{"formula": "NbIrGe", "sg": "P-6m2", "xc": "mBEEF", "E_form [eV/atom]": -0.64}
{"formula": "ZnInGaHfN4", "sg": "No. 6", "xc": "SCAN+rVV10", "remark": "doubtful", "harmonic mean of the directional hole effective masses [m_e]": 0.400}
{"formula": "HfAg", "sg": "No. 51", "xc": "vdW-DF-cx", "E_form [eV/atom]": 0.03}
{"formula": "delafossite silver aluminate", "sg": "No. 166", "case": "+0.8% biaxial strain in the (10-10) plane", "expt.": "unstrained AgAlO2 (P63/mmc): volume 11.09 Å³/atom (diffraction)", "xc": "B1WC", "volume per atom [Å^3/atom]": 10.9}
{"formula": "In4Al2NSbAs4", "sg": "No. 6", "xc": "r2SCAN", "D_calc [g/cm³]": 5.245, "average nearest-neighbour interatomic distance [Å]": 2.427, "unit-cell edge length a [Å]": 7.188, "b-axis lattice constant [Å]": 4.107, "c-axis lattice parameter [Å]": 10.17, "β (conventional cell) [degrees]": 90.10}
{"formula": "ScHf4Ti", "sg": "Amm2", "case": "-2.4% biaxial strain in the (100) plane", "xc": "TM", "DOS within ~0.2 eV of EF [states/eV per atom]": 0.716, "energy relative to the unstrained structure [meV/atom]": 16.95, "mean biaxial stress (tension positive) [GPa]": -5.260}
{"formula": "BaSrPb", "sg": "No. 216", "xc": "MS-PBEl", "volume per atom [Å^3/atom]": 48.7}
{"formula": "Sr3La3P3TeSe2", "sg": "No. 8", "xc": "PBEsol", "E_form [eV/atom]": -1.69}
{"formula": "Ru2RhNi", "sg": "No. 10", "xc": "SevenNet-l3i5 (machine-learned potential)", "volume per atom [Å^3/atom]": 13.4}
{"formula": "BaSr2NiO4", "sg": "No. 15", "xc": "HSE06", "D_calc [g/cm³]": 5.475, "average nearest-neighbour interatomic distance [Å]": 2.214, "unit-cell edge length a [Å]": 11.56, "b-axis lattice constant [Å]": 7.644, "c-axis lattice parameter [Å]": 6.768, "β (conventional cell) [degrees]": 118.0}
{"formula": "ZrGe5N8", "sg": "No. 166", "xc": "PBEsol", "remark": "doubtful", "static dielectric constant ε0": 35.6}
{"formula": "magnesium metasilicate (MgSiO3)", "sg": "No. 72", "expt.": "MgSiO3 (phase not stated): static permittivity 6 (ceramic, at 1 MHz)", "xc": "r2SCAN", "static dielectric constant ε0": 4.4}
{"formula": "Cd3Hg2Se5", "sg": "No. 160", "xc": "HSE12", "calculated electronic band gap [eV]": 0.96}
{"formula": "Hf2Mo3Pt", "sg": "R-3m", "case": "on the lattice of Hf2Ta3Pt", "xc": "r2SCAN", "wavenumber of the lowest-lying optical phonon at the Brillouin zone centre (negative if imaginary) [1/cm]": 57.96}
{"formula": "TiRhGa", "sg": "No. 194", "xc": "HSE06", "E_form [eV/atom]": -0.88}
{"formula": "V4Cr", "sg": "No. 87", "xc": "PET-OMat-S (machine-learned potential)", "wavenumber of the lowest-lying optical phonon at the Brillouin zone centre (negative if imaginary) [1/cm]": 174.9}